Simulation summary

r2SCAN run on Eu2PCl [R-3m] finished: cell volume per atom = 27 Å^3/atom
r²SCAN+U run on FeBaO3 [P-3m1, #164] finished: cell volume per atom = 13 Å^3/atom [experiment: FeBaO3 (R3m): volume 13.08 Å³/atom (293 K, diffraction)]
r²SCAN+rVV10 run on LaSrO2Cl [Cmcm, #63] finished: cell volume per atom = 21 Å^3/atom
r²SCAN+U run on scheelite-type CrErO4 finished: cell volume per atom = 11 Å^3/atom [experiment: CrErO4 (I41/amd): volume 12.89 Å³/atom (diffraction)]
r2SCAN run on KMgPO4·H2O [Pmn21] finished: cell volume per atom = 11 Å^3/atom [experiment: volume 10.95 Å³/atom (224 K, diffraction)]
r2SCAN run on Pd4Os3Re5 [R3m, #160], spin-unpolarized finished: cell volume per atom = 15 Å^3/atom
r²SCAN+rVV10 run on CdCl2-type cadmium bromide [R-3m, #166] finished: cell volume per atom = 29 Å^3/atom
r2SCAN run on AlMgScC2 [P3m1, #156] finished: cell volume per atom = 13 Å^3/atom